As measured, Al1 O4 P1 (P3121) has a volume of 12.89 Å³/atom (diffraction). At the DFT (r2SCAN) level, monoclinic Al1 O4 P1 (space group Cc) shows a volume per atom of 16 Å^3/atom.

At the DFT (r2SCAN) level, tetragonal C1 Mo2 Nb3 (space group P4/nmm) shows a volume per atom of 15 Å^3/atom.

According to DFT (r2SCAN), monoclinic Ga1 O4 Sc2 (space group C2/m) has a volume per atom of 13 Å^3/atom.

At the r2SCAN+U level, monoclinic Co1 Ir2 Ni1 O6 (space group P21/m) shows a volume per atom of 11 Å^3/atom.

According to DFT (r2SCAN), rhombohedral Cu3 In1 O3 (space group R-3c) has a volume per atom of 13 Å^3/atom.

At the hybrid DFT (HSE06) level, rhombohedral Ni1 O2 V1 (space group R-3m) shows a volume per atom of 10 Å^3/atom.

According to DFT (r2SCAN), triclinic F3 In1 Ta1 (space group P1) has a volume per atom of 18 Å^3/atom.

At the r2SCAN+rVV10 level, monoclinic Mo1 O5 Sr2 (space group P21/c) shows a volume per atom of 17 Å^3/atom.

According to hybrid DFT (HSE06), monoclinic Fe3 Mn2 O24 Sr4 Y4 Zr3 (space group Cc) has a volume per atom of 12 Å^3/atom.

At the r2SCAN+rVV10 level, monoclinic O18 Pb5 Sn1 Ti6 (space group C2/m) shows a volume per atom of 14 Å^3/atom.

According to DFT (r2SCAN), triclinic Cu2 O5 Ti1 (space group P1) has a volume per atom of 11 Å^3/atom.

At the DFT (r2SCAN) level, luzonite Ga3AlAs4 (space group P-43m) shows a volume per atom of 23 Å^3/atom.

Experiment gives Mg1 Na1 Sb1 (P4/nmm) a volume of 27.57 Å³/atom (diffraction). According to DFT (r2SCAN), cubic Mg1 Na1 Sb1 (space group F-43m) has a volume per atom of 28 Å^3/atom.

At the DFT (r2SCAN) level, orthorhombic Ru3 Si1 (space group Pnma) shows a volume per atom of 13 Å^3/atom.

According to DFT (r2SCAN), In2GeS5 (space group C2/m) has a volume per atom of 24 Å^3/atom.

At the r2SCAN+rVV10 level, monoclinic As2 Cu3 (space group P2/m) shows a volume per atom of 16 Å^3/atom.

At the DFT (r2SCAN) level, tetragonal La4 N7 Ni1 Ti2 (space group P42/mmc) shows a volume per atom of 15 Å^3/atom.

At the DFT (r2SCAN) level, Sr2Lu2O5 (space group Pbam) shows a volume per atom of 15 Å^3/atom.

At the DFT (r2SCAN) level, monoclinic Be1 Cd2 O3 (space group P21) shows a volume per atom of 11 Å^3/atom.

At the r2SCAN+rVV10 level, orthorhombic Ni3 P4 W1 (space group Pmmn) (nonmagnetic calculation) shows a volume per atom of 13 Å^3/atom.

According to DFT (r2SCAN), cubic In1 Pr2 Zn1 (space group Fm-3m) has a volume per atom of 28 Å^3/atom.

At the r2SCAN+rVV10 level, monoclinic Cu1 O4 Ru1 (space group P21/c) shows a volume per atom of 10 Å^3/atom.

At the r2SCAN+rVV10 level, tetragonal La2 Ni1 S6 Zn1 (space group P4/mnc) shows a volume per atom of 20 Å^3/atom.

According to LAK, cubic AlP has a volume per atom of 21 Å^3/atom.

At the DFT (PBEsol) level, V2CrH6 (space group Immm) shows a volume per atom of 6 Å^3/atom.

According to DFT (r2SCAN), tetragonal Ga2 P1 Rh4 (space group P4/mmm) has a volume per atom of 14 Å^3/atom.

According to DFT (r2SCAN), CuIn3Si2 (space group P-1) has a volume per atom of 22 Å^3/atom.

According to DFT (r2SCAN), BaZnAl2S5 (space group Pna21) has a volume per atom of 24 Å^3/atom.

According to DFT (r2SCAN), tetragonal ordered Sr0.5Ca0.5S (space group I41/amd) has a volume per atom of 25 Å^3/atom.

According to DFT (r2SCAN), Hf6FeAl2 (space group P-62m) has a volume per atom of 19 Å^3/atom.

According to r2SCAN+rVV10, orthorhombic P7 Pt3 (space group Pca21) has a volume per atom of 16 Å^3/atom.

At the DFT (r2SCAN) level, hexagonal C2 Cs2 (space group P-62m) shows a volume per atom of 32 Å^3/atom.